At the WC level, the PtSiS (1 0 0) surface (#29) (11.5 Å film) (remark: doubtful: the k-points may have missed a band edge, or a crossing of bands) shows a calculated minimum direct band gap of 0.377 eV. At the sX-LDA level, the BaPbF6 (11-20) surface (#148) (7.4 Å film) shows a calculated minimum direct band gap of 5.632 eV. At the HSE06 level, the BaSr2O3 (1 0 0) surface (#71) (5.5 Å film) shows a calculated minimum direct band gap of 1.987 eV. According to HSEsol, a freestanding sheet of PbFCl-type PbFI (2 layers) has a calculated minimum direct band gap of 2.811 eV. At the HSE06+D3(BJ) level, a freestanding sheet of Pd2GeO6 (#12) (3 layers) shows a calculated minimum direct band gap of 3.274 eV and a harmonic mean of the directional hole effective masses of 2.236 m_e. According to HSE06, the InAsO4 (1 1 0) surface (#141) (9.7 Å film) has a calculated minimum direct band gap of 3.647 eV. According to HSE06, the InAlO3 (11-20) surface (#161) (7.7 Å film) has a calculated minimum direct band gap of 3.411 eV. According to HSE06, a freestanding sheet of SnSe (#11) (2 layers) (remark: doubtful: the cells may differ in a second way, such as a distortion that only some of them made, so their differences needn't come from the stated change) has a calculated minimum direct band gap of 1.696 eV and a harmonic mean of the directional hole effective masses of 0.228 m_e. Experiment gives bulk SnSe (orthorhombic layered, Pnma) a smallest direct gap of 1.06 eV (single crystal, 300 K, spectroscopic ellipsometry). According to HSE06, Na2MgSnSe4 (#82) has a calculated minimum direct band gap of 2.675 eV. According to HSE06, the (010) surface of Na2PtS2 (Immm) (13.2 Å film) has a calculated minimum direct band gap of 2.160 eV. According to HISS, the CaHgO2 (11-20) surface (#194) (3.6 Å film) has a calculated minimum direct band gap of 5.089 eV. At the HISS level, the (100) surface of AlB2N2P (I-4m2) (7.4 Å film) shows a calculated minimum direct band gap of 2.053 eV. According to r²SCAN, the Cs2PtF4Cl2 (1 0 0) surface (#139) (13.9 Å film) has a calculated minimum direct band gap of 2.192 eV. According to SCAN, a sheet of HBiSe2O6 (Cc) (1 layer) has a calculated minimum direct band gap of 4.412 eV. According to HSE06, the CsHO (1 0 0) surface (#62) (8.8 Å film) has a calculated minimum direct band gap of 3.979 eV. At the MS-B86bl level, Ga5P3Sb2 (#44) shows a calculated minimum direct band gap of 0.412 eV.